Formula & Space group & measured & Functional & Remark & Volume per atom [A^3/atom] \\
\hline
B1 indium nitride & - & InN (P63mc): volume = 15.39 Å³/atom (diffraction) & MACE-MPA-0 (machine-learned potential) & - & 12.9 \\
Y3ScIn4Al4N12 & P3m1 & - & r2SCAN & - & 11.6 \\
CsRbSe & P4/nmm & - & PET-OMAD-S+D3(BJ) (machine-learned potential) & - & 41.9 \\
SnNiCu$_2$ & Cmcm, orthorhombic & SnNiCu2 (Fm-3m): volume = 13.26 Å³/atom (diffraction) & PBE & - & 14.0 \\
L12 NiFe$_3$ & - & - & r2SCAN & doubtful & 11.6 \\
HfZrTiSe6 & R3 & - & PBE+D3(BJ) & - & 23.0 \\
Sc$_2$SrBa$_2$S$_6$ & I4mm, tetragonal & - & PBEsol & - & 26.4 \\
ordered Sc$_{0.75}$In$_{0.25}$N & Pm$\bar{3}$m, cubic & - & PBE & - & 12.0 \\
MgZn & Pmmn & - & PBEsol & - & 17.3 \\
BiSbTe$_3$ & C2/m, monoclinic & - & PBE+D3(BJ) & - & 32.4 \\
TiPtSe2Te2 & Cm & - & r²SCAN+D3(BJ) & - & 24.1 \\
Hf4ZrSe10 & C2/m & - & PET-OMAD-S+D3(BJ) (machine-learned potential) & - & 22.5 \\
Co & Fm-3m & volume = 11.13 Å³/atom (291 K, diffraction) & LDA & - & 10.1 \\
wurtzite SiGe & P63mc & - & PBE & - & 21.9 \\
B$_3$P$_2$N & Cmc2$_1$, orthorhombic & - & GFN1-xTB (tight binding) & - & 9.6 \\
Sn4Se3S5 & Cm & - & PET-OMAD-S+D3(BJ) (machine-learned potential) & - & 22.0 \\
aluminum & Fm$\bar{3}$m, cubic & volume = 16.60 Å³/atom (diffraction) & PBE & - & 16.4 \\
CuNi11Al4 & Pm-3m & - & EAM (force field) & - & 12.4 \\
chromium tetraboride & Immm, orthorhombic & volume = 7.45 Å³/atom (diffraction) & MACE-MPA-0 (machine-learned potential) & - & 7.5 \\
SnGeS$_3$Se & P1, triclinic & - & LDA & - & 24.4 \\
orthorhombic zinc silicon nitride & - & - & PBEsol & - & 10.3 \\
MnFeS2O8 & C2/m & - & MACE-MPA-0 (machine-learned potential) & - & 12.8 \\
ordered Sn$_{0.5}$Ge$_{2.5}$N$_4$ & I$\bar{4}$, tetragonal & - & MACE-MPA-0 (machine-learned potential) & - & 12.4 \\
lanthanum copper oxyselenide & P4/nmm, tetragonal & volume = 18.19 Å³/atom (diffraction) & PBEsol & - & 17.4 \\